{"compound": "monoclinic zirconia", "method": "DFT (PBE)", "remark": "doubtful: it includes the strain energy of another functional's geometry", "energy relative to the fluorite phase [meV atom⁻¹]": -70.04}
{"compound": "Na2ZnHfO4", "space_group": "C2/m", "system": "+3.6% shear strain between [010] and [100]", "method": "DFT (PBEsol)", "avg. NN distance rNN [Å]": 2.160, "shortest Zn–neighbor distance in the first coordination shell [Å]": 2.095, "maximum distance from Zn to its first-shell neighbors [Å]": 2.276}
{"compound": "NbVN2", "space_group": "P-6m2", "method": "MACE-MPA-0 (machine-learned potential)", "volume per atom [Å3/atom]": 9.9}
{"compound": "Au₃Pd₂Pt₂Rh", "space_group": "P2/m", "system": "-1% isotropic strain within the (001) plane", "method": "PET-OMat-S (machine-learned potential)", "strain energy [meV atom⁻¹]": 2.644, "direction-averaged in-plane stress σip (positive for tension) [GPa]": -2.689}
{"compound": "GeO₆SnZn₂", "space_group": "R3", "system": "uniaxial strain ∥ [0001]: +3%", "method": "DFT (PBEsol)", "a [Å]": 5.124, "cell length c [Å]": 13.99, "ρ_calc [g cm⁻³]": 6.548, "avg. NN distance rNN [Å]": 1.951, "shortest Ge–neighbor distance in the first coordination shell [Å]": 1.902, "maximum distance from Ge to its first-shell neighbors [Å]": 1.957}
{"compound": "AlGaO₃", "space_group": "Pm3̄m", "method": "DFT-LDA", "E_f [eV/atom]": -1.86}
{"compound": "trigonal tellurium", "method": "DFT (PBEsol)", "elastic stiffness c44 [GPa]": 48.78, "Poisson's ratio (Voigt–Reuss–Hill average)": 0.234, "isotropic aggregate VP [km s⁻¹]": 3.289, "polycrystalline shear wave velocity [km s⁻¹]": 1.938, "Debye temperature from elastic constants [K]": 201.7, "measured": "C44 30.94 GPa (single crystal), Poisson's ratio 0.33 (hexagonal), longitudinal speed of sound 2610 m/s (hexagonal, 293 K), transverse speed of sound 1.41 km/s (polycrystal, 98% dense, ultrasonic pulse-echo), Debye temperature 153 K (trigonal)"}
{"compound": "GeSi", "space_group": "P3̄m1", "system": "uniaxial strain ∥ [0001]: -4.5%", "method": "GFN1-xTB (tight binding)", "remark": "without LO-TO splitting", "highest Γ-point phonon frequency [cm-1]": 432, "measured": "Si0.5Ge0.5 (diamond-type random alloy, Fd-3m): highest zone-centre phonon 490 cm⁻¹ (film, 300 K, Raman scattering)"}
{"compound": "Al₂CoNi", "space_group": "P4/mmm", "method": "DFT (PBEsol)", "volume per atom [Å3/atom]": 11.5}
{"compound": "HfN₄V₃", "space_group": "Pm3̄m", "method": "WC", "calculated band gap [eV]": 0.00}
{"compound": "2H-CuO₂Sc", "space_group": "P6₃/mmc", "system": "under biaxial strain of +2.4% in the (101̄0) plane, other dimensions fixed", "method": "rigid-ion Morse (force field)", "strain energy [meV atom⁻¹]": 18.68, "direction-averaged in-plane stress σip (positive for tension) [GPa]": 9.057}
{"compound": "C₂SiW", "space_group": "Cm", "system": "-0.8% isotropic strain within the (001) plane", "method": "PET-OMat-S (machine-learned potential)", "volume per atom [Å3/atom]": 11.6}
{"compound": "Na4TeO5", "space_group": "P-1", "method": "revPBE+D3(BJ)", "remark": "doubtful: it includes the strain energy of another functional's geometry", "E_f [eV/atom]": -1.64}
{"compound": "Al₃As₃In₂P₂", "space_group": "R3m", "system": "under 8 GPa", "method": "AM05", "calculated band gap [eV]": 0.60}
{"compound": "beta′-AgZn", "method": "PET-OMat-S (machine-learned potential)", "bulk modulus B [GPa]": 86}
{"compound": "GeN₄Sn₂", "space_group": "P2₁/m", "method": "AM05", "calculated band gap [eV]": 0.63}